Computed values

Mg-La-Zn-In compound MgLaZnIn (space group F-43m) by AM05 → formation energy -0.34 eV/atom
stannite Cu₂HgS₄Sn, +1.5% isotropic strain within the (001) plane by BEEF-vdW → volume 22.8 Å³/atom
CdNa₂S₂Se₂Si (space group Fmm2) by r²SCAN → electron effective mass 0.24 m_e
Lu-Cu-Au compound LuCu₄Au (space group F-43m) by GGA-PBEsol → Poisson's ratio (Hill average) 0.346, longitudinal speed of sound in a polycrystal 4.121 km/s, transverse speed of sound in a polycrystal 2.001 km/s, elastic Debye temperature 277.5 K [measured: Debye temperature 265 K (polycrystal, calorimetric, relaxation calorimetry)]
HfZrTaNbGe2 (space group C2/c) by HSE → calculated band gap 0.00 eV
tantalum titanium carbide Ta₃TiC₄ (space group Pmmm) by WC → formation energy -0.84 eV/atom
AsMg₂P₂SbSi₂ (space group P1) by rMS-RPBEl → hole mass (harmonic mean over directions) 0.305 m_e, energy of mixing from MgSiPAs and MgSiPSb in the Cc structure 9.508 meV/atom
L12 Pt₃Ti (space group Pm-3m) by vdW-DF-C09 → density of states within about 0.4 eV of the Fermi level 0.707 states/eV per atom
SrLaPt2P2 (space group P-3m1) by r²SCAN → lattice constant a 4.172 Å, lattice constant c 8.603 Å, density 8.689 g/cm³, mean distance to the nearest neighbour 2.680 Å
Ti3C2N (space group P-3m1) by GGA-PBEsol → lowest optical phonon at the zone centre (negative if imaginary) 193.3 cm⁻¹, resistivity from phonons at 300 K (in the basal plane) 10.82 μΩ cm, resistivity from phonons at 300 K (along c) 15.18 μΩ cm, electron-phonon coupling constant λ 0.319, electrons' mean free path at 300 K 11.10 nm
Ta-Mo compound Ta₇Mo (space group Cmmm), -2.4% biaxial strain parallel to (010), zero out-of-plane strain by HSE → calculated band gap 0.00 eV
cadmium mercury zinc sulfide CdHgZnS₃ (space group Pmm2) by TASK → calculated band gap 1.87 eV
Ge₃S₃Se₂Sn₂ (space group Cm) by PET-OMat-S (machine-learned potential) → highest zone-centre vibration of the computed cell 233.7 cm⁻¹
La-Lu-Sc-Ag compound LaLuScAg₃ (space group I4/mmm) by GGA-PBEsol → volume 22.2 Å³/atom
At₂H₄Li₅Rb (space group C222) by PET-MAD-S 1.6 (machine-learned potential) (remark: without LO-TO splitting) → highest zone-center phonon 917 cm-1
Ti5W3 (space group P4/mmm) by PET-OMAD-S (machine-learned potential) → shear modulus (Hill average) 21.15 GPa, Young's modulus (Hill average) 60.46 GPa, elastic constant C11 185.4 GPa, elastic constant C12 130.7 GPa, elastic constant C13 128.1 GPa, elastic constant C33 149.4 GPa
HgI (space group Cmme) by rVV10 → density of states within about 0.2 eV of the Fermi level 0.872 states/eV per atom, mean Fermi velocity 3.197 10⁵ m/s
TiZr2 (space group P6/mmm) by r²SCAN → density of states within about 0.2 eV of the Fermi level 1.013 states/eV per atom, mean Fermi velocity 2.903 10⁵ m/s
Al₂B₂P₃Sb (space group R3m) by HSE → calculated band gap 0.00 eV
NaCl-type GaTe, +2.25% isotropic strain within the (001) plane by optPBE-vdW (remark: without LO-TO splitting) → highest zone-center phonon 98 cm-1 [measured: unstrained GaTe (C2/m): highest zone-centre phonon 284 cm⁻¹ (Raman scattering)]
Sc-Hf-Ir compound Sc₂HfIr₂ (space group P-3m1) by HSE → volume 19.7 Å³/atom
strontium nickel iodide Sr₂NiI₆ (space group C2/m) by r²SCAN (remark: doubtful: it includes the strain energy of another functional's geometry) → formation energy -1.49 eV/atom
yttrium scandium indium nitride YSc₂In₂N₅ (space group R-3m), -2.25% biaxial strain parallel to (0001), zero out-of-plane strain by r²SCAN → mean distance to the nearest neighbour 2.278 Å, shortest distance from Sc to its first shell of neighbours 2.240 Å, longest distance from Sc to its first shell of neighbours 2.268 Å
indium gallium aluminum phosphide InGa₅AlP₇ (space group R3m) by r²SCAN (remark: doubtful) → electron effective mass 0.35 m_e